{"compound": "LuPaPt2", "space_group": "P21/m", "method": "r2SCAN meta-GGA", "cell volume per atom [Å3/atom]": 21.5}
{"compound": "Mn1 O4 Tc1", "space_group": "P1̄", "method": "r2SCAN+U", "cell volume per atom [Å3/atom]": 11.1}
{"compound": "Cs7Cr2F11", "space_group": "I4/mmm", "method": "r2SCAN+U", "cell volume per atom [Å3/atom]": 22.1}
{"compound": "Br1 Ir1 S1", "space_group": "F4̄3m", "method": "DFT (PBE)", "cell volume per atom [Å3/atom]": 24.3}
{"compound": "O3 Sb1 Tl1", "space_group": "I2₁3", "measured": "O3 Sb1 Tl1 (P6322): volume 17.40 Å³/atom (diffraction)", "method": "r2SCAN+rVV10", "cell volume per atom [Å3/atom]": 15.7}
{"compound": "Au6 In1 Sm1", "space_group": "Fm3̄m", "method": "r2SCAN meta-GGA", "cell volume per atom [Å3/atom]": 19.6}
{"compound": "LaMgPd2", "space_group": "Fm-3m", "method": "DFT (PBE)", "cell volume per atom [Å3/atom]": 21.5}
{"compound": "Ni1 O4 Ta1", "space_group": "P2/c", "method": "r2SCAN+U", "cell volume per atom [Å3/atom]": 10.4}
{"compound": "C₄H₂P₂OCl₄", "space_group": "P4̄2₁m", "measured": "volume 19.62 Å³/atom (193 K, diffraction)", "method": "r2SCAN+D4", "cell volume per atom [Å3/atom]": 19.4}
{"compound": "Cs3 I1 O3 Pt1", "space_group": "P6₃/m", "method": "r2SCAN meta-GGA", "cell volume per atom [Å3/atom]": 31.8}
{"compound": "As2 Fe4 Nb1", "space_group": "P4₂/mnm", "method": "r2SCAN meta-GGA", "cell volume per atom [Å3/atom]": 13.5}
{"compound": "Al4 Mn3 Rh1", "space_group": "Im3̄m", "method": "r2SCAN meta-GGA", "cell volume per atom [Å3/atom]": 13.8}
{"compound": "Cu2 O5 Y2", "space_group": "Pna2₁", "measured": "volume 13.14 Å³/atom (diffraction)", "method": "r2SCAN meta-GGA", "cell volume per atom [Å3/atom]": 13.1}
{"compound": "Cl3 F1 Si1", "space_group": "Pnma", "method": "r2SCAN+D4", "cell volume per atom [Å3/atom]": 26.9}
{"compound": "As1 Sc1 Th1", "space_group": "I4/mmm", "method": "r2SCAN meta-GGA", "cell volume per atom [Å3/atom]": 24.1}
{"compound": "manganese ferrite", "space_group": "Imma", "measured": "MnFe2O4 (Fd-3m): volume 10.96 Å³/atom (diffraction)", "method": "HSE06 hybrid DFT", "cell volume per atom [Å3/atom]": 10.9}